DFT results

Compound, Space group, Case, measured, Functional, Remark, Result
tetragonal Fe₄Pd₃Ni, I4/mmm, +0.8% biaxial strain parallel to (001), -, GGA-PBEsol, -, net spin moment 1.63 μB per atom
Ru2RhCo4Ni, P4/mmm, -, -, LDA (VWN), -, net spin moment 0.00 μB per atom
cubic Pd₃Sn₇, Im3̄m, -, -, GGA-PBEsol, -, density of electronic states g(E) within roughly 0.4 eV on either side of the Fermi level 0.513 states/eV per atom
orthorhombic VPd₄Au₃, Fmmm, -3% biaxial strain parallel to (001), -, vdW-DF2, -, density of electronic states g(E) within roughly 0.4 eV on either side of the Fermi level 0.788 states/eV per atom; largest single-site spin moment (m_max) 1.418 μ_B
cubic Ca₆In₂O, Fm3̄m, -, -, HISS, -, calculated E_gap 0.00 eV
hexagonal WTe₂ (tungsten ditelluride), P6̄m2, -, -, rev-vdW-DF2, -, CBM effective mass 0.46 m_e
monoclinic NaAuCl₄, P2₁/c, -, volume 26.29 Å³/atom (diffraction), PET-OMAD-S+D3(BJ) (machine-learned potential), -, cell volume per atom 23.0 Å³ per atom
tetragonal Mg₂HgS₂Te, I4̄m2, -, -, HSE, -, calculated smallest direct gap 1.962 eV
cubic SnGe₅N₈, F4̄3m, at the lattice parameters of SnSi₅N₈, -, MVS, -, calculated smallest direct gap 3.885 eV
orthorhombic RuSiO₄, Cmmm, -, -, LDA (VWN), -, calculated E_gap 0.00 eV
monoclinic BaTi₂O₅ (barium dititanate), C2/m, external pressure of 4 GPa, "BaTi2O5 (C2): optical gap 3.4 eV (roughly, at an unstated temperature, from the optical absorption edge, on a single crystal)", SG4, -, calculated E_gap 1.86 eV
cubic UPt₄Au, F4̄3m, -, -, MS1, -, E_f -0.54 eV per atom
orthorhombic Sn₃GeO₈, Pmmm, -1% biaxial strain parallel to (010), -, rigid-ion Morse (force field), -, strain energy per atom 3.658 meV/atom; average of the two in-plane principal stresses (tension taken as positive) -5.261 GPa
tetragonal RhCo₃Ag₃Au, P4̄m2, -, -, BEEF-vdW, doubtful: it includes the strain energy of another functional's geometry, E_f 0.39 eV per atom
P4Se3, R-3m, -, -, r²SCAN+rVV10, -, mass density 4.162 g/cm³; ⟨d_NN⟩ 2.471 Å; cell parameter a 3.532 Å; mean distance between the P site and its first-shell neighbors 2.493 Å
trigonal K₂BaMnV₂O₈, P3̄m1, +2% biaxial strain parallel to (112̄0), "unstrained K2BaMnV2O8 (P-3m1): volume 15.02 Å³/atom (293 K, diffraction)", r²SCAN, -, cell volume per atom 15.2 Å³ per atom
orthorhombic FePtNi₂Si₅, Imm2, -, -, N12, -, net spin moment 0.02 μB per atom
rhombohedral MnRh₂Al₄, R3̄m, -, -, PET-OMat-S (machine-learned potential), -, frequency of the lowest Γ-point optical mode (negative values denote imaginary frequencies) 107.5 cm-1
monoclinic C₂H₅N₇O₄, P2₁/c, -, -, rVV10, without LO-TO splitting, ω_max(Γ) 3297 cm-1
wolframite indium tantalate, P2/c, -0.5% biaxial strain parallel to (001), unstrained InTaO4 (P2/c): volume 11.98 Å³/atom (diffraction), PET-OMat-S (machine-learned potential), -, cell volume per atom 12.5 Å³ per atom
Hf3NbC3N, Amm2, on the lattice of Hf3ZrC3N, -, r²SCAN, -, ⟨d_NN⟩ 2.280 Å; mean Nb-site bond distance (CN = 6) 2.298 Å
open-framework silicon (Si24), -, +0.8% axial strain in the [001] direction, unstrained Si (Fd-3m): hole mass 0.49 m_e (300 K), GLLB-SC, -, directionally averaged hole effective mass (harmonic mean) 0.315 m_e
USbBi, P4/nmm, +3.6% biaxial strain in the (001) plane, -, HSE, -, calculated E_gap 0.00 eV
tetragonal Fe₂PdAlC, P4/mmm, -, -, r²SCAN, doubtful, cell volume per atom 12.0 Å³ per atom
monoclinic Ag₄Au₅Pd, P2/m, -, -, optB88-vdW, doubtful: it includes the strain energy of another functional's geometry, E_f -0.06 eV per atom
orthorhombic CsRbCu₄As₂, Pmm2, -, -, WC, -, cell volume per atom 23.1 Å³ per atom
V2CS, P63/mmc, -, -, HSE12s, -, elastic constant C33 393.7 GPa; elastic constant C44 135.1 GPa; polycrystalline Poisson's ratio ν (Hill average) 0.344; isotropic aggregate V_P 7.672 km/s; polycrystalline shear wave velocity 3.743 km/s; Debye temperature (elastic) 561.7 K
triclinic C₂₂H₁₅I₂O₆P, P1, -, -, rVV10, -, bulk modulus B 12 GPa
tetragonal HfPdAgAl, P4̄2m, -, -, HSE, -, density of electronic states g(E) within roughly 0.4 eV on either side of the Fermi level 0.312 states/eV per atom
trigonal V₂Re₂Se₅Te₃, P3m1, -, -, TM, -, density of electronic states g(E) within roughly 0.4 eV on either side of the Fermi level 0.628 states/eV per atom; degree of spin polarisation around E_F -4.94 %
orthorhombic KAgO₂, Pmmm, -2% biaxial strain parallel to (001), -, AM05, -, CBM effective mass 0.71 m_e
tetragonal AgAuZnSiS₄, I4̄, -, -, LDA, -, CBM effective mass 0.14 m_e